First-principles data

formula; space group; case; method; remark; result; expt.
arsenic triselenide; C2/m, monoclinic; manganese-for-arsenic substitution (6-fold site), substitution level 1/12; HSE06; -; "computed largest eigenvalue gap in the neighborhood of the Fermi level 0.464 eV; computed HOMO-LUMO energy gap ΔE_HL 0.402 eV; total spin magnetic moment of the cell 4 Bohr magnetons; largest single-site spin moment (m_max) 4.087 Bohr magnetons"; undoped As2Se3 (amorphous): optical gap 1.76 eV (298 K, Tauc gap)
HCoOCl; P63mc, hexagonal; iron-for-cobalt substitution, with 25% iron; PBEsol+SOC; doubtful; computed largest eigenvalue gap in the neighborhood of the Fermi level 0.330 eV; -
Li3ClI2; Imm2, orthorhombic; -; DSH; -; "computed largest eigenvalue gap in the neighborhood of the Fermi level 6.644 eV; computed HOMO-LUMO energy gap ΔE_HL 6.644 eV"; -
Sn2Pt2S7Te; Cm, monoclinic; neutral sulfur vacancy (site 5 of 5), supercell size: 24 atoms; HSE06; -; "computed largest eigenvalue gap in the neighborhood of the Fermi level 0.565 eV; computed HOMO-LUMO energy gap ΔE_HL 0.565 eV"; -
CdSn3Zn2O6; Cm, monoclinic; neutral oxygen self-interstitial, supercell size: 24 atoms; r2SCAN+rVV10; -; "computed largest eigenvalue gap in the neighborhood of the Fermi level 1.969 eV; computed HOMO-LUMO energy gap ΔE_HL 1.969 eV"; -
LuSb2O4Cl; P4/mmm; S substituting for O, 1 in 16; HSE06; doubtful: the cells may differ in a second way, such as a distortion that only some of them made, so their differences needn't come from the stated change; "computed largest eigenvalue gap in the neighborhood of the Fermi level 3.330 eV; computed HOMO-LUMO energy gap ΔE_HL 3.330 eV"; -
delafossite silver aluminate; R-3m, rhombohedral; -; PBEsol+SOC; -; "computed largest eigenvalue gap in the neighborhood of the Fermi level 1.442 eV; computed HOMO-LUMO energy gap ΔE_HL 1.442 eV"; optical gap 3.6 eV (powder, diffuse reflectance)
SrPb2Ti3O9; Pm, monoclinic; neutral titanium vacancy (site 2 of 3), supercell size: 30 atoms; evGW0@r2SCAN; -; "computed largest eigenvalue gap in the neighborhood of the Fermi level 2.548 eV; computed HOMO-LUMO energy gap ΔE_HL 2.548 eV"; -